Calculated properties

According to PBEsol, Ir5Ni [P4/mmm] (+2% biaxial strain in the (110) plane, other dimensions held) has a theoretical band gap of 0.00 eV.

According to PBEsol, Tl$_{2}$MgCaBrCl$_{5}$ [P1] has a theoretical band gap of 3.63 eV.

According to HSE06, Ga$_{3}$PAs$_{2}$ [P3m1] (+1% uniaxial strain along [0001]) has a theoretical band gap of 1.64 eV.

At the r2SCAN level, Pb$_{2}$MgSSe$_{2}$ [P3m1] shows a theoretical band gap of 0.65 eV.

At the HSE06 level, Cs2PoBrCl5 [I4mm] (+1% biaxial strain in the (100) plane) shows a theoretical band gap of 3.92 eV.

At the optB88-vdW level, MgCd2Ti3Ru3Ir3 [Imm2] shows a theoretical band gap of 0.00 eV.

According to PBEsol, La2Rh3Ni [R-3m] has a theoretical band gap of 0.00 eV.

According to HSE06, AlCd$_{2}$NaS$_{4}$ [I$\bar{4}$2m] has a theoretical band gap of 3.07 eV.

According to vdW-DF2, InB$_{4}$NAs$_{4}$ [R3m] (+1.2% biaxial strain in the (10-10) plane) has a theoretical band gap of 0.00 eV.

According to HISS+SOC, scandium(III) telluride (Sc$_{2}$Te$_{3}$) [C2/c] has a theoretical band gap of 0.58 eV.

At the optB88-vdW level, TiMoSiGe$_{3}$ [C2] (-2.25% biaxial strain in the (010) plane) shows a theoretical band gap of 0.00 eV.

According to rev-vdW-DF2, rhombohedral tungsten disulfide (+3% shear strain between [1-100] and [11-20]) has a theoretical band gap of 0.97 eV. Measurements on unstrained WS2 (3R, R3m) find an optical gap of 2.07 eV.

According to HSE06, GeSi5 [Imm2] (+3% uniaxial strain along [001]) has a theoretical band gap of 0.93 eV.

At the HSE06 level, AuLi$_{3}$Cl$_{4}$ [R3m] shows a theoretical band gap of 3.00 eV.

At the HISS level, TiO2 [Pna21] (+1% uniaxial strain along [010]) shows a theoretical band gap of 5.75 eV. In the lab, unstrained TiO2 (anatase, I41/amd) shows a band gap of 3.3 eV (powder, UV-vis diffuse reflectance).

At the HSE06+D3 level, hydrogen bromide phase III [Cmc2$_{1}$] shows a theoretical band gap of 6.04 eV.

According to AM05, HgCs$_{2}$ClBr$_{3}$ [Immm] has a theoretical band gap of 1.21 eV.

According to r2SCAN, cesium sodium indium chloride (Cs$_{2}$NaInCl$_{6}$) [Fm$\bar{3}$m] (on the lattice of Cs2AgInCl6) has a theoretical band gap of 3.76 eV. Experimentally, unstrained Cs2NaInCl6 (Fm-3m) has an optical gap of 4.9 eV (powder, UV-vis absorption).

According to PBEsol, AuCu$_{3}$Ba$_{4}$ [P$\bar{6}$m2] has a theoretical band gap of 0.00 eV.

At the HSE06 level, GaAlSrS$_{2}$Se$_{2}$ [Ama2] shows a theoretical band gap of 3.83 eV.

At the PBEsol level, Mo2Ga2C [P63/mmc] shows a theoretical band gap of 0.00 eV. In the lab, Mo2Ga2C (P63/mmc) shows a band gap of 0 eV (metallic, no gap).

According to AK13, IrTaSi [F$\bar{4}$3m] has a theoretical band gap of 0.94 eV.

According to sX-LDA, zinc-blende CdTe [F-43m] (+0.75% shear strain between [110] and [001]) has a theoretical band gap of 1.16 eV. Experiment gives unstrained CdTe (zincblende, F-43m) a band gap of 1.43 eV (298 K).

At the HSE06+D3(BJ) level, Sb$_{2}$N$_{4}$SeS$_{3}$ [Cm] shows a theoretical band gap of 0.00 eV.